Calculated properties

MgP2SnS6, two-dimensional (2D) nanosheet, -1.6% biaxial strain in its plane; GLLB-SC; computed band gap: 3.03 eV
CdZnF4, sheet, +1.2% uniaxial strain along a shortest lattice vector; HSE06@PBE; computed band gap: 6.32 eV
rhombohedral ordered Ge1.5Si1.5N4 (R3), -2.4% biaxial strain in the (0001) plane; GLLB-SC; computed band gap: 4.81 eV
tetragonal NbNO (I4_1md), at 16 GPa; DFT (PBE); computed band gap: 1.01 eV; vs experiment: NbNO (P21/c): band gap 2.1 eV (film)
orthorhombic TaNbO5 (Pmn2_1), -3% uniaxial strain along [001]; DFT (PBE); computed band gap: 2.21 eV
rhombohedral ordered Ge0.25Si0.75C (R3m), at 10 GPa; DFT (PBEsol); computed band gap: 0.00 eV
IrCu2Al6 (P2/m); DFT (PBEsol); computed band gap: 0.00 eV
WMo3Te8 (Pmm2), +2% uniaxial strain along [100]; HSE06@PBE; computed band gap: 1.08 eV
AlPAs2 (P-3m1), on the lattice of AlBAs2; DFT-LDA; computed band gap: 0.00 eV
tetragonal ZnGaAlSe4 (I-4); hybrid DFT (HSE06); computed band gap: 3.00 eV
CaVS3 (P4mm), spins alternating (001) planes; DFT-LDA; computed band gap: 0.00 eV
triclinic ordered BeI1.25Br0.75 (P1), -1.5% biaxial strain in the (001) plane; HSE06@PBE; computed band gap: 5.30 eV
hexagonal W2TaReS8 (P-6m2); HSE03; computed band gap: 0.00 eV
Cs2SeBr6 (Fm-3m), -0.5% biaxial strain in the (001) plane; HSE06@PBE; computed band gap: 2.56 eV
Ba3GeO5 (I4/mcm), +1.5% biaxial strain in the (001) plane; HSE06@PBE; computed band gap: 4.37 eV
orthorhombic Mg2ZnO3 (Pmmm), at 6 GPa; GW (G0W0@PBE); computed band gap: 4.66 eV
Mg3GeZn2O6 (P3m1), on the lattice of Mg3CdZn2O6; DFT (PBEsol); computed band gap: 0.94 eV
Hf4Se3S5, sheet, +1.2% biaxial strain in its plane; HSE06@PBE; computed band gap: 1.69 eV
trigonal InGa2P3 (P3m1), -3% uniaxial strain along [0001]; GW (G0W0@PBE); computed band gap: 1.63 eV
CdZn3S4 (Pm), on the lattice of CdZn3Se4; hybrid DFT (HSE06); computed band gap: 2.48 eV; vs experiment: Cd0.25Zn0.75S (alloy, P63mc): band gap 3.2 eV (film, optical absorption)
hexagonal ordered LaNi4Al0.5Ga0.5 (P-6m2); DFT (r2SCAN); computed band gap: 0.00 eV
AlBN2 (P3m1); HSEsol; computed band gap: 5.34 eV
tetragonal Ni2CuAl3 (P4mm); DFT (PBE); computed band gap: 0.00 eV
TaNb2N3 (P21/m), -2% uniaxial strain along [001]; DFT (r2SCAN); computed band gap: 0.00 eV